First-principles data

[DFT-r2SCAN] tetragonal Ir5Ni (space group P4/mmm), (110) biaxial strain, ε = +2%: unit-cell parameter a = 2.715 angstrom, c = 11.35 angstrom, theoretical density = 20.25 g/cm^3, nearest-neighbor distance averaged over all atoms = 2.649 angstrom, shortest Ni–X distance (X in the first shell) = 2.598 angstrom, maximum first-shell Ni–neighbour separation r_max = 2.715 angstrom
[r2SCAN+D3(BJ)] monoclinic AsS2Sc3Se4 (space group Cm): unit-cell parameter a = 18.59 angstrom, b-axis lattice constant = 3.744 angstrom, c = 6.556 angstrom, theoretical density = 4.320 g/cm^3, nearest-neighbor distance averaged over all atoms = 2.538 angstrom, angle between the a and c axes of the conventional cell = 96.61 deg
[DFT-r2SCAN] MgCd3Te4 (space group R3m): unit-cell parameter a = 4.624 angstrom, c = 45.21 angstrom, theoretical density = 5.188 g/cm^3, nearest-neighbor distance averaged over all atoms = 2.824 angstrom
[r2SCAN+D3(BJ)] orthorhombic AsFO (space group Pna21): unit-cell parameter a = 5.960 angstrom, b-axis lattice constant = 7.775 angstrom, c = 4.325 angstrom, theoretical density = 3.642 g/cm^3, nearest-neighbor distance averaged over all atoms = 1.770 angstrom, shortest O–X distance (X in the first shell) = 1.773 angstrom
[DFT-r2SCAN] orthorhombic Al2O3 (aluminum oxide) (space group Cmc21): unit-cell parameter a = 9.678 angstrom, b-axis lattice constant = 5.508 angstrom, c = 4.928 angstrom, theoretical density = 2.578 g/cm^3, nearest-neighbor distance averaged over all atoms = 1.723 angstrom, shortest O–X distance (X in the first shell) = 1.682 angstrom; vs lab value: Al2O3 (corundum, R-3c): density = 3.9 g/cm³ (sapphire)
[DFT-r2SCAN] monoclinic BeSe4Zn3 (space group Pm), (010) biaxial strain, ε = +0.8%: unit-cell parameter a = 6.483 angstrom, b-axis lattice constant = 3.882 angstrom, c = 6.839 angstrom, theoretical density = 5.027 g/cm^3, nearest-neighbor distance averaged over all atoms = 2.358 angstrom, shortest Zn–X distance (X in the first shell) = 2.424 angstrom
[DFT-r2SCAN] orthorhombic Be2N3P (space group Cmc21), uniaxial strain ε = -0.75% along [001]: unit-cell parameter a = 8.435 angstrom, b-axis lattice constant = 4.877 angstrom, c = 4.530 angstrom, theoretical density = 3.244 g/cm^3, nearest-neighbor distance averaged over all atoms = 1.659 angstrom, shortest N–X distance (X in the first shell) = 1.606 angstrom; vs lab value: Be2N3P (Cmc21): a = 8.461, b = 4.878, c = 4.569 Å (powder X-ray diffraction, on the paper's own axes)
[DFT-r2SCAN] trigonal AlGa4N6Y (space group P3m1): unit-cell parameter a = 3.250 angstrom, c = 16.04 angstrom, theoretical density = 5.421 g/cm^3, nearest-neighbor distance averaged over all atoms = 1.958 angstrom